First-principles data

## B2 CoAl in Pm-3m
EAM (force field) results
longitudinal sound speed in the polycrystalline material: 6.772 km/s
polycrystalline transverse sound velocity: 4.043 km/s
elastic Debye temperature θD: 600.2 K
experiment: Debye temperature = 630 K (calorimetric, adiabatic low-temperature calorimetry)

## Mg₂ZnCdO₄ in P-4m2
PBE+D3 results
computed Eg^dir: 1.469 eV

## RuCo₃Si₈ in Cmmm
PBEsol results
first-shell Ru bond distance (max.): 2.425 Å

## MnB₂ in P6/mmm, +1.5% biaxial strain in the (0001) plane
PBEsol results
DOS within ~0.4 eV of EF: 0.264 states/eV per atom
largest on-site spin moment: 2.166 μ_B
strain-induced change in total energy: 5.763 meV/atom
half-trace of the in-plane stress tensor (compression negative): 9.226 GPa
experiment: unstrained MnB2 (P6/mmm): ordered moment = 2.6 μB (for Mn, 77 K)

## WP₂ in C2/m, -2% biaxial strain in the (100) plane
PBEsol results
first-shell P bond distance (max.): 2.764 Å
ε⊥ (normal to the (100) plane): 1.322 %

## Ge₂NI, ultrathin sheet
PW91 results
E_vac − E_VBM: 5.21 eV

## HfTiO₄ in Pmmn, at 2 GPa
PBEsol results
remark: doubtful
directionally averaged hole effective mass (harmonic mean): 1.075 mₑ

## CdZnO2 in P3m1
HSE06 results
computed bandgap: 1.24 eV

## tetragonal WSi2 in I4/mmm, +1% uniaxial strain along [001]
PBEsol results
lattice parameter a: 3.198 Å
c lattice constant: 7.898 Å
crystal density: 9.866 g cm⁻³
nearest-neighbor distance averaged over all atoms: 2.612 Å
shortest Si–neighbor distance in the first coordination shell: 2.612 Å
first-shell Si bond distance (max.): 2.643 Å
experiment: unstrained WSi2 (I4/mmm): density = 9.86 g/cm³; unstrained WSi2 (MoSi2 type, I4/mmm): a = 3.212, c = 7.835 Å

## HfNb₂TiC₄ in R3m
LDA (VWN) results
DOS within ~0.2 eV of EF: 0.314 states/eV per atom

## Hf₃Zr₄Pb in Pmm2
MACE-MPA-0 (machine-learned potential) results
remark: without LO-TO splitting
highest Γ-point phonon frequency: 126 1/cm

## AlSe in C2/m
LDA (VWN) results
computed Eg^dir: 1.947 eV

## WGe₂SiO₈ in Cmm2
LDA results
computed bandgap: 0.00 eV

## Pb₃HfTi₂O₉ in Cmmm
PBEsol results
effective mass of electrons: 0.71 mₑ

## KLuS₂ in R-3m, at 0.5 GPa
PBEsol results
directionally averaged hole effective mass (harmonic mean): 0.463 mₑ

## Sc₂PCl in Fmmm, at 3 GPa
SCAN results
DOS within ~0.2 eV of EF: 0.628 states/eV per atom